Simulation summary

compound; space group; case; method; remark; result; measured
UNbO5; C2/m; -; r2SCAN; -; cell volume per atom 16 Å³ per atom; -
YMg7Zr2; P-6m2; -; r2SCAN; the magnetic order is undecided; "max. atomic moment 0.27 μ_B; saturation magnetisation μ_0M_s 0.04 T; absolute value of the spin polarization at EF 26 %; magnetic energy difference ΔE = E_other − EFM (lowest-energy other order) 0.0 meV per magnetic atom"; -
monoclinic SrBiO3; -; -; HSE06, with r²SCAN's spin-orbit correction; -; theoretical band gap energy Eg of the photodiode material 1.27 eV; -
MgTiON; P4/mmm; -; r2SCAN; -; "absolute reflectance anisotropy between polarizations at 633 nm 77 points; average interband ε2 from 800 to 2500 nm 8.8; volume-normalized absorption cross-section of a small spherical particle in water, averaged over λ = 700–1350 nm 13.0 μm² per μm³; volume-normalized absorption cross-section of a small spherical particle in water, averaged over λ = 400–700 nm 32.1 μm² per μm³"; -
SmWO3N; P-1; -; r2SCAN; -; K0 133 GPa; -
Ti2O2N; C2/m; -; r²SCAN, for the best-conducting or the mean polarisation; -; lowest plasmon energy (best-conducting or mean polarization) 1.93 eV; -
cubic BAs; -; temperature: 300, mass of: B, mass: 27.0; Boltzmann equation in r²SCAN+rVV10, with B's mass set to 27; -; "off-diagonal share of the phonon thermal conductivity at 300 K from r2SCAN Boltzmann transport with one atomic species assigned a different mass 0.11 %; four-phonon contribution to the total scattering rate of heat-carrying phonons at 300 K with one element's mass modified (BTE, r2SCAN) 3.1 %; mean free path above which phonons carry half of the heat at 300 K (Boltzmann transport equation, r²SCAN, altered mass for one element) 432.7 nm; r2SCAN phonon thermal conductivity in the a direction at 300 K from Boltzmann transport theory with one element's mass artificially altered 214.54 W m⁻¹ K⁻¹; κL along b at 300 K (r2SCAN, phonon BTE, modified mass for one element) 214.54 W m⁻¹ K⁻¹; r²SCAN Boltzmann transport lattice thermal conductivity κ_lat along c at 300 K with an artificial mass for one element 214.54 W m⁻¹ K⁻¹"; -
In2Ge3SiS2; P3m1; (11-20) surface; r²SCAN+rVV10; -; surface energy γ 1.1 J/m^2; -
CuAuGaAlTe4; I-4; temperature: 300; derived from AMSET without the carriers' screening of phonons (r²SCAN's bands fitted to HSE06's, with spin-orbit coupling), and from the phonons' Boltzmann equation (r²SCAN); -; ZT_max (p-type, T = 900 K, κph scaled from 300 K) 2.27; -
NaScTi2O6; P312; -; PBE0; -; "theoretical smallest valence-to-conduction band separation at the same k-point 5.59 eV; density 3.10 g/cc"; -
SnSO4; P-1; -; HSE06; -; "theoretical smallest valence-to-conduction band separation at the same k-point 4.52 eV; theoretical band gap with SOC 4.43 eV"; -
OsAsS; Pbca; -; HSE06; -; theoretical electronic band gap 1.7 eV; OsAsS (P21/c): band gap 1.3 eV (powder, 300 K, optical)
ZrTaB4; Immm; -; r2SCAN; -; K0 279 GPa; -
CaNiO2; R-3m; -; r2SCAN; -; "max. atomic moment 1.64 μ_B; saturation magnetisation μ_0M_s 0.00 T; magnetic energy difference ΔE = E_other − EFM (lowest-energy other order) -2 meV per magnetic atom"; -
NbTeS4; P2_1/c; -; r²SCAN, for the best-conducting or the mean polarisation; -; lowest plasmon energy (best-conducting or mean polarization) 2.30 eV; -
Li3MgHf12N16; Im-3m; -; r2SCAN; -; magnetization M 0.0 μ_B/atom; -
DyFe3Te4; C2/m; -; r2SCAN; -; "density 6.98 g/cc; Fermi-level density of states 0.37 per eV per atom"; -
ordered LiTa0.5Nb0.5O2; P-6m2; -; r2SCAN; -; "density 7.69 g/cc; energy relative to competing phases 0 meV atom⁻¹; atomization energy per atom 6.19 eV per atom"; -
NdCrBeB3; Cmmm; (131) face; r2SCAN; -; surface energy γ 2.0 J/m^2; -
Ba2YbAl2O6; R-3m; -; r2SCAN; -; "modulus of rigidity (G) 57 GPa; elastic modulus 144 GPa"; -
Tl2Si2O5; Pbcn; -; HSE06; -; "theoretical smallest valence-to-conduction band separation at the same k-point 3.43 eV; density 5.61 g/cc; energy relative to competing phases 29 meV atom⁻¹"; -
WO3; P3; -; r2SCAN; -; cell volume per atom 14 Å³ per atom; WO3 (P21/c): volume 13.22 Å³/atom (diffraction)
Sc4SbS2; Cmcm; -; r2SCAN; -; "ratio of the second-largest to the largest principal plasma energy 0.85; planar-surface αs 50 %; visible light transmittance of a film 200 nm thick 0.00 %; plasmonic figure of merit −ε′/ε″ at 555 nm 0.10; reflectance at 555 nm 44 %; absolute reflectance anisotropy between polarizations at 555 nm 8 points"; -
TmCuMgS3; R3m; -; r²SCAN+rVV10; -; formation energy per atom -1.6 eV per atom; -
MoS2; P-6m2; -; r²SCAN+rVV10; -; magnetization M 0.0 μ_B/atom; -
Cs2Cl; R-3m; spin-orbit: if heavy; r2SCAN; -; "phonon contribution to the resistivity at T = 300 K along the best-conducting axis 7.52 micro-ohm cm; resistivity anisotropy ρ_max/ρ_min 130.31; phonon contribution to the resistivity at 77 K from Ziman's formula with the r2SCAN functional and any spin-orbit coupling (SOC) correction 2.58 micro-ohm cm; phonon-limited TCR at 300 K (r2SCAN, including any SOC correction) 0.339 % per K; τ_Drude (300 K, r2SCAN, SOC-corrected where applicable) 111.5 fs; plasma frequency (r2SCAN, with any SOC correction) 1.98 eV"; -
TaSbO4; C2/c; -; HSE06; -; "theoretical smallest valence-to-conduction band separation at the same k-point 3.76 eV; theoretical band gap with SOC 3.64 eV"; "TaSbO4 (phase not stated): band gap 3.7 eV (powder); TaSbO4 (Pna21): band gap 3.7 eV (powder, diffuse reflectance)"
Na4Li2Fe3(PO4)4; P-1; -; r²SCAN+U, with HSE06's ε∞; -; εs 14; -
CaCu2O3; Pmmn; -; r²SCAN+U+rVV10; -; "max. atomic moment 0.60 μ_B; saturation magnetisation μ_0M_s 0.00 T; magnetic energy difference ΔE = E_other − EFM (lowest-energy other order) -124 meV per magnetic atom"; ordered moment 0.2 μB (orthorhombic pseudo-ladder, single crystal, for Cu, neutron diffraction)
Ni2FeS3; Pmmn; gap: HSE06, wavelength: 193, period: 100, width: 30, height: 150; r²SCAN, with independent particles; -; "index of refraction of the film at 193 nm 1.92; optical constant k of the film at 193 nm 1.50"; -
Bi2Pt2O7; Fd-3m; -; r2SCAN; -; cell volume per atom 13 Å³ per atom; volume 12.68 Å³/atom (diffraction)
Cd2PI; I-42d; -; r²SCAN+rVV10; -; formation energy per atom -0.3 eV per atom; -